Simulation summary

Within MACE-MPA-0 (machine-learned potential), ZrF4 (P21/c) is found to have a volume of 13 Å³/atom. When ZrF4 (P42/m) is measured, the volume is 12.04 Å³/atom (293 K, diffraction).